Formula & Symmetry & System & experiment & Functional & Remark & Result \\
\hline
Ta$_7$Cr$_6$ (10$\bar{1}$1) surface & R$\bar{3}$m & t$_{film}$ = 8.4 Å & - & HSE06 & - & calculated VBM–CBM gap 0.00 eV \\
Ba2Ag4SnGe3 & P-4m2 & neutral Ge interstitial, 30-atom cell, from the pure elements & - & PBEsol & doubtful & formation enthalpy 1.26 eV \\
Sn$_3$Bi$_6$SbAs$_2$ & C2/m & - & - & r2SCAN & - & E$_{form}$ 0.12 eV per atom \\
Ag$_2$SiSe$_3$ (100) surface & Cmc2$_1$ & t$_{film}$ = 12.0 Å & - & revTPSS & - & IP 5.42 eV \\
Zr5Ir3 & P63/mcm & Ru substituting for Ir, 1 in 12 & - & r2SCAN & - & D(E) averaged from about 0.4 eV below to about 0.4 eV above E$_F$ 0.816 states/eV per atom \\
Ag2Ga3Sn3 & C222 & - & - & HSEsol & doubtful: it relaxed to a cell whose proportions differ from the given one's by over 8% & D(E) averaged from about 0.4 eV below to about 0.4 eV above E$_F$ 0.332 states/eV per atom \\
rutile vanadium(IV) oxide (110) surface & - & t$_{film}$ = 9.6 Å & - & HSE06 & - & D(E) averaged from about 0.2 eV below to about 0.2 eV above E$_F$ 0.064 states/eV per atom; spin polarisation near the Fermi level 100 %; highest spin moment of any atom 1.352 μB \\
Au$_5$Sn$_2$Sb$_2$ (010) surface & C2/m & t$_{film}$ = 4.4 Å & - & r2SCAN & doubtful & D(E) averaged from about 0.2 eV below to about 0.2 eV above E$_F$ 0.443 states/eV per atom \\
FeZn$_2$Al$_3$Ga$_3$ & P$\bar{6}$2m & - & - & r2SCAN & - & E$_{form}$ 0.04 eV per atom \\
ScPtPdIn & F-43m & Cd substituting for In, 1 in 8 & - & PBEsol & - & D(E) averaged from about 0.4 eV below to about 0.4 eV above E$_F$ 0.490 states/eV per atom \\
YAu$_2$In & P6$_3$/mmc & - & YAu2In (Fm-3m): volume 20.47 Å³/atom (diffraction) & MACE-MPA-0 (machine-learned potential) & - & cell volume per atom 22.4 Å³/atom \\
Zr2BiO2 & I4/mmm & - & - & N12 & - & D(E) averaged from about 0.4 eV below to about 0.4 eV above E$_F$ 0.345 states/eV per atom \\
Ba$_3$CaF$_8$ & I4/mmm & Ca$_\text{Ba}$ (q = 0) (site 2 of 2), supercell size: 24 atoms & - & r2SCAN & - & average outward movement of the atoms coordinating the defect site -0.167 angstrom; max. displacement of host atoms 0.195 angstrom \\
hcp nickel (10$\bar{1}$1) surface & - & t$_{film}$ = 7.5 Å & Ni (Fm-3m): work function 5.1 eV (measured in UHV) & vdW-DF2 & - & E$_{vac}$ − E$_F$ 4.65 eV \\
Ga$_6$SbAs$_5$ (10$\bar{1}$0) surface & P31m & t$_{film}$ = 12.1 Å & - & HSE06@PBE & - & calculated VBM–CBM gap 1.58 eV \\
Ti$_4$Fe$_3$Pd & P4/mmm & Va$_\text{Fe}$ (q = 0) (site 2 of 3), supercell size: 32 atoms & - & r2SCAN & doubtful & D(E) averaged from about 0.4 eV below to about 0.4 eV above E$_F$ 0.732 states/eV per atom; spin polarisation near the Fermi level -8.16 %; cell spin magnetic moment 3.562 μB; highest spin moment of any atom 2.009 μB \\
WMo$_3$Se$_6$Te$_2$ & Cm & Br$_\text{Se}$ (site 6 of 6), on 1 of 12 sublattice sites & - & optB88-vdW & doubtful: it includes the strain energy of another functional's geometry & substitution energy E$_{sub}$ 0.89 eV \\
FeRhAl2 & P4/mmm & (110) surface, 6.2 Å film & - & r2SCAN & - & E$_{vac}$ − E$_F$ 4.75 eV \\
Zr$_2$SSe$_3$ & Pmn2$_1$ & sheet, 2 monolayers & - & HSEsol & - & calculated VBM–CBM gap 1.09 eV \\
cadmium diarsenide (CdAs$_2$) & I4$_1$22 & Cu$_\text{As}$, on 1 of 16 sublattice sites & undoped CdAs2 (I4122): band gap 1.0 eV (298 K) & r2SCAN & - & calculated max. energy gap near E$_F$ 0.669 eV; calculated gap between the highest occupied and lowest unoccupied levels 0.669 eV \\
HfZr5Ga2O2 & Amm2 & - & - & HSE06 & - & E$_{form}$ -1.43 eV per atom \\
CeAgCd$_2$ & Fm$\bar{3}$m & - & - & r2SCAN+SOC & - & D(E) averaged from about 0.2 eV below to about 0.2 eV above E$_F$ 0.587 states/eV per atom; highest spin moment of any atom 0.969 μB; maximum absolute m$_{orb}$ over all atomic sites 0.189 μB \\
Fe$_7$Co$_2$ & P$\bar{3}$m1 & - & - & PET-OMat-S (machine-learned potential) & - & cell volume per atom 11.5 Å³/atom \\
SrLa5Ag6 & Cmmm & (100) surface, 8.0 Å film & - & SOGGA & doubtful: it includes the strain energy of another functional's geometry & specific surface energy 0.87 J/m² \\